First-principles data

formula  symmetry  theory  cell volume per atom [Å3/atom]  measured
monoclinic RbLiTlCl3  P21/m  r²SCAN+rVV10  31  -
tetragonal FeCo4Al3  P4/mmm  r²SCAN  11  -
tetragonal cesium tin triiodide  P4/mbm  r²SCAN+rVV10  46  CsSnI3 (Pnma): volume 43.59 Å³/atom (300 K, diffraction)
CaNi4Si6  I-42m  r²SCAN  14  -
monoclinic Tl3Sc2PaS6  C2/m  r²SCAN+rVV10  25  -
tetragonal Sr4GeAs4  P42/nmc  r²SCAN+rVV10  29  -
monoclinic Cs2RbPuCl6  P21/c  r²SCAN+rVV10  36  -
trigonal HfNiCuAl  P-3m1  r²SCAN  15  -
monoclinic KLiZrSe3  P21/m  r²SCAN+rVV10  26  -
trigonal NaMnPuCl6  P-31c  r²SCAN+U  27  -
monoclinic Ba4GeSb  C2/c  r²SCAN  45  -
tetragonal CrThN2  P4/mmm  r²SCAN  13  -
tetragonal Y2AgAu4Al3  P-4m2  r²SCAN  20  -
monoclinic CsSrAsSe4  P21/m  r²SCAN+rVV10  33  -
monoclinic NiNbO4  P2/c  r²SCAN+U  10  -
orthorhombic C2H4O2  Pna21  r²SCAN+rVV10  9  -
cubic NiRhPdAl  F-43m  r²SCAN  13  -
monoclinic RuSe2Br6  C2/m  r²SCAN+rVV10  28  -
Fr2LiCoF6  C2/m  r²SCAN+U  17  -
orthorhombic Li4BaYb2As4  Immm  r²SCAN  21  -
tetragonal LiGa4AlTe8  P-42m  r²SCAN+rVV10  31  -
Ra3CaAm2O9  P-3m1  r²SCAN  17  -
LaBO3  Ama2  r²SCAN  14  LaBO3 (Pnma): volume 12.39 Å³/atom (296 K, diffraction)
rhombohedral La2ZnRhO6  R-3  r²SCAN  12  La2ZnRhO6 (P21/c): volume 12.50 Å³/atom (diffraction)